Computed values

Calculations on a neutral missing Ga atom in A15 Nb₃Ga (Nb-rich environment, 32 atoms per supercell) with MACE-MPA-0 (machine-learned potential) yield a formation energy of 2.55 eV. With PBEsol, we obtain for a neutral missing Pt atom (next to 8 Al, 5 Pt and 1 Ru) in Al5 Ni1 Pt2 Ru2 [P4mm, no. 99] (40 atoms/cell) a density of states within about 0.4 eV of the Fermi level of 0.444 states/eV per atom. Calculations on the (11-20) surface of Ga2AlP2Sb [P3m1] (4.0 Å film) with PBE+D3 yield an ionization energy of 5.25 eV. With PBEsol, we obtain for the (100) surface of R-Nb2O5 [C2/m] (6.4 Å film) an electron affinity of 4.03 eV. In experiments on Nb2O5 (phase not stated), the electron affinity is 4.25 eV (from conduction band minimum versus vacuum). Calculations on a neutral Hf antisite on the Ge site (site 1 of 2) in Ge2 Hf1 O8 Zr1 [I4̄, no. 82] (24 atoms per supercell, pure elements as reference) with PBEsol (remark: doubtful: it includes the strain energy of another functional's geometry) yield a formation energy of -5.71 eV. With PBE, we obtain for a freestanding sheet of Al1 Ga1 In2 Se2 Te2 an ionization energy of 5.01 eV. Calculations on a (100) slab of umangite (Cu₃Se₂) (6.2 Å thick film) with PBE yield a work function of 5.21 eV. With r²SCAN, we obtain for a neutral In-on-Al antisite in InAlO3 [R32] (40-atom cell, from the pure elements) (remark: doubtful: it includes the strain energy of another functional's geometry) a formation energy of 3.45 eV. With PBEsol, we obtain for Ag1 Au2 Pt3 [Amm2, no. 38] a volume of 15.9 Å³ per atom. With WC, we obtain for AlInGa2O6 [R3] an electron effective mass of 0.25 electron masses. With PBEsol, we obtain for rock-salt TaC a volume of 10.9 Å³ per atom. As measured, it has a volume of 11.04 Å³/atom (diffraction). Calculations on ordered In₀.₂₅Ga₀.₇₅N [P6₃mc, no. 186] with r²SCAN yield a lattice constant a of 6.547 Å and a lattice constant c of 5.317 Å. Calculations on rock-salt YSb with PBE yield a lattice constant a of 6.205 Å, a density of 5.858 g/cm³, a mean distance to the nearest neighbour of 3.102 Å and a shortest distance between two atoms of 3.102 Å. When YSb (Fm-3m) is measured, a = 6.163 Å (rock salt, powder XRD refinement) and the density is 5.97 g/cm³ (298 K). Calculations on Ge1 Si3 Sn2 [Imm2, no. 44] with MACE-MPA-0 (machine-learned potential) yield an elastic Debye temperature of 273.2 K. With HSE06@PBE, we obtain for the (100) surface of θ-Al2O3 [C2/m] (17.4 Å film) a calculated band gap of 6.04 eV. When bulk Al2O3 (θ, C2/m) is measured, the band gap is 7.4 eV. Calculations on a neutral missing Mo atom (site 2 of 4) in ordered Hf₀.₇₅Zr₀.₂₅Mo₂ [R3m, no. 160] (36 atoms per supercell, pure elements as reference) with PET-OMAD-S (machine-learned potential) yield a formation energy of 2.78 eV.